- molybdenum disulfide, atomically thin sheet: HSE06 electron affinity χ 4.12 eV
- double perovskite La2CrFeO6 (R-3), +3% uniaxial strain along [1-100]: HSE06 largest on-site spin moment 4.169 μB
- Lu3Sc5S (P-62m): PBE mean atomic volume 24.1 Å^3/atom
- Zr4Mo2CN (P-3m1): PBE ΔE_f -0.44 eV/atom
- LaBiLu2O6 (Pm): SCAN calculated band gap 3.37 eV
- Cu7Al2Ga2 (P-6m2), +1% uniaxial strain along [1-100]: PBE N(E) within ~0.4 eV of E_F 0.225 states/eV per atom, energy relative to the unstrained structure 0.671 meV atom⁻¹, σ (uniaxial, tension positive) 1.548 GPa
- AlGaAs2 (Cm): r²SCAN0 calculated band gap 2.50 eV
- Pb2TiSnO6 (P4/mmm): r2SCAN mean atomic volume 12.9 Å^3/atom
- gamma-silicon nitride: mBJ calculated minimum vertical band gap 4.811 eV [expt.: band gap = 4.8 eV (c (cubic))]
- PbGe4SiN8 (C2/m): PBE Pb-site bond length averaged over the 6 nearest neighbours 2.194 angstrom
- rhombohedral trinickel diselenide: RPBE+SOC N(E) within ~0.2 eV of E_F 0.411 states/eV per atom
- GaInP2 (P3m1): r2SCAN ΔE_f -0.40 eV/atom
- Zn8S7Se (P3m1): HSE06@PBE calculated minimum vertical band gap 2.508 eV
- hexagonal diamond Si (P63/mmc): GFN1-xTB (tight binding) bulk modulus B 83 GPa [expt.: Si (diamond, Fd-3m): bulk modulus = 99 GPa]
- beta-NbRu: MACE-MPA-0 (machine-learned potential) mean atomic volume 16.1 Å^3/atom [expt.: volume = 16.14 Å³/atom (diffraction)]
- Lu2RuFeSi2 (P-4m2): PBEsol ΔE_f -0.77 eV/atom
- tetragonal tungsten trioxide (P4/nmm), at 8 GPa: PBEsol mean atomic volume 13.3 Å^3/atom [expt.: WO3 (P4/nmm) at ambient pressure: volume = 13.83 Å³/atom (diffraction)]
- WZrTi2Si8 (Amm2): PBE (remark: doubtful: it includes the strain energy of another functional's geometry) ΔE_f -0.42 eV/atom
- InGaPAs (P3m1), -1.6% biaxial strain in the (0001) plane: PBEsol energy relative to the unstrained structure 5.661 meV atom⁻¹, average in-plane stress (σ_xx + σ_yy)/2 (tensile > 0) -2.349 GPa
- YReRu2Si2 (Cmmm), -1% uniaxial strain along [100]: SevenNet-0 (machine-learned potential) energy relative to the unstrained structure 0.663 meV atom⁻¹, σ (uniaxial, tension positive) -1.299 GPa
- Pd8Ge3Si (Pmm2): LAK (remark: doubtful: it includes the strain energy of another functional's geometry) ΔE_f -0.29 eV/atom
- magnesium metasilicate (R32): PBE (remark: doubtful) directional harmonic mean hole mass ⟨1/m_h*⟩⁻¹ 2.646 m_0
- In6Se5S, atomically thin sheet, -2.4% biaxial strain in its plane: HSE06@PBE calculated minimum vertical band gap 2.895 eV
- W3NbO8 (P2/m): PBE density ρ 9.353 g cm⁻³, mean nearest-neighbour (NN) spacing 1.989 angstrom, a-axis lattice constant 4.999 angstrom, lattice parameter b 2.743 angstrom, unit cell dimension c 10.00 angstrom, ∠(a, c) of the conventional cell 90.21 degrees